With r²SCAN, we obtain for MnIr₃ (No. 221) a K0 of 287 GPa. With r²SCAN, we obtain for PuNi₂Si₂ (No. 139) a theoretical density of 9.25 g/cm³, a ΔE vs. competing phases of -50 meV per atom, a cohesive energy of 5.12 eV atom⁻¹ and a DOS at the Fermi level of 0.96 per eV per atom. With r²SCAN, we obtain for tetragonal ZrOS (P4/nmm) a computed energy gap of 1.20 eV. Calculations on molybdenum tetrafluoride (No. 69) with r2SCAN+U yield a net magnetization of 0.00 μB per atom. Calculations on Ca₂CrCl₆ (No. 2) with r2SCAN+rVV10 yield a ΔEf of -2.33 eV atom⁻¹. With PBE, we obtain for CrPt₃ (No. 223) a volume of 15.6 Å³/atom. In the lab, CrPt3 (Pm-3m) shows a volume of 14.52 Å³/atom (diffraction). Calculations on anti-Ruddlesden-Popper Sr₄Sb₂O with r2SCAN+rVV10 yield a net magnetization of 0.00 μB per atom. With r²SCAN, we obtain for Na4CaO3 (P-1) a theoretical density of 2.42 g/cm³, a ΔE vs. competing phases of 80 meV per atom and a cohesive energy of 3.61 eV atom⁻¹. With r²SCAN, we obtain for MnIr₅Zn₃Sn (No. 160) a computed energy gap of 0.00 eV. Calculations on WICl₂ (No. 38) with HSE06+D3 yield a computed energy gap of 2.18 eV. With r²SCAN, we obtain for LaPd2O4 (I41/a) (remark: the magnetic order is undecided) a net magnetization of 0.07 μB per atom. With r²SCAN, we obtain for K₂InH₂(BH₄) (No. 14) a net magnetization of 0.00 μB per atom. Calculations on potassium metatitanate (No. 36) with r2SCANh yield a computed energy gap of 5.17 eV. Calculations on Sc₃ZrP₄ (No. 12) with r²SCAN yield a theoretical density of 3.90 g/cm³, a cohesive energy of 5.59 eV atom⁻¹ and a DOS at the Fermi level of 0.212 per eV per atom. Calculations on beta-chromium oxyhydroxide (No. 31) with r²SCAN yield a net magnetization of 0.00 μB per atom. With PBE, we obtain for technetium mononitride (No. 131) a theoretical density of 8.32 g/cm³, a ΔE vs. competing phases of 446 meV per atom, a cohesive energy of 5.74 eV atom⁻¹ and a DOS at the Fermi level of 0.74 per eV per atom. With r2SCANh, we obtain for scheelite-type lutetium arsenate a ΔEf of -2.60 eV atom⁻¹. With r²SCAN, we obtain for Mn₂Co₂B (No. 72) a theoretical density of 7.43 g/cm³, a cohesive energy of 4.46 eV atom⁻¹ and a DOS at the Fermi level of 0.563 per eV per atom. Calculations on LiBa2OsO6 (Fm-3m) with r²SCAN yield a theoretical density of 7.10 g/cm³, a ΔE vs. competing phases of -81 meV per atom, a cohesive energy of 5.34 eV atom⁻¹ and a DOS at the Fermi level of 0.37 per eV per atom. With r²SCAN, we obtain for AuCl (Ibam) a theoretical density of 7.26 g/cm³, a ΔE vs. competing phases of 26 meV per atom and a cohesive energy of 2.65 eV atom⁻¹. In experiments on AuCl (I41/amd), the density is 7.6 g/cm³ and the cohesive energy is 526 kJ/mol (heats of formation). With r2SCAN+rVV10, we obtain for GeF2 (P3121) a net magnetization of 0.00 μB per atom. Calculations on gallium(III) sulfide (No. 36) with r²SCAN yield a net magnetization of 0.00 μB per atom. Calculations on Rb₂HfTe₃ (No. 36) with PBE yield a computed energy gap of 1.13 eV. With r²SCAN, we obtain for La₂MgReO₆ (No. 148) a net magnetization of 0.00 μB per atom. Calculations on Mg₃O(CN₂)₂ (No. 164) with r²SCAN yield a theoretical density of 2.71 g/cm³, a ΔE vs. competing phases of 29 meV per atom and a cohesive energy of 5.40 eV atom⁻¹. With a test of r2SCAN's magnetic order (no splitting calculated), we obtain for Li₂ReO₄ (No. 109) a mean altermagnetic spin-splitting energy calculated with the HSE06 hybrid functional of 0.000 eV. With HSE06, we obtain for Li₂CdSiS₄ (No. 82) a computed energy gap of 4.34 eV. In experiments on Li2CdSiS4 (Pmn21), the band gap is 3.76 eV. Calculations on LiV(PO4)F (P-1) with r²SCAN yield a largest local moment of 1.55 Bohr magnetons, a μ_0M_s of 0.27 T and an energy of the lowest non-ferromagnetic order relative to the ferromagnetic state of 1 meV per magnetic atom. Calculations on AcOCl (P4/nmm) with r2SCAN+rVV10 yield a theoretical density of 7.26 g/cm³, a ΔE vs. competing phases of -244 meV per atom and a cohesive energy of 6.26 eV atom⁻¹. As measured, it has a density of 7.23 g/cm³ (298 K). Calculations on CaMgSiO4·H2O (Cc) with r2SCAN+rVV10 yield a theoretical density of 2.74 g/cm³, a ΔE vs. competing phases of 20 meV per atom and a cohesive energy of 5.37 eV atom⁻¹. With r²SCAN, we obtain for corderoite (Hg₃S₂Cl₂) (No. 199) an elastic shear modulus of 5 GPa and a tensile modulus of 14 GPa. Calculations on Mn5B2P (I4/mcm) (double counting: fixed, kelvin: 600) with PBEsol+DMFT at 600 K with a fixed double counting yield a share of the density of states projected onto magnetic ions at the poorer gap edge in dynamical mean-field theory (0 if there is no gap or a wide band sets it) of 0.0 %.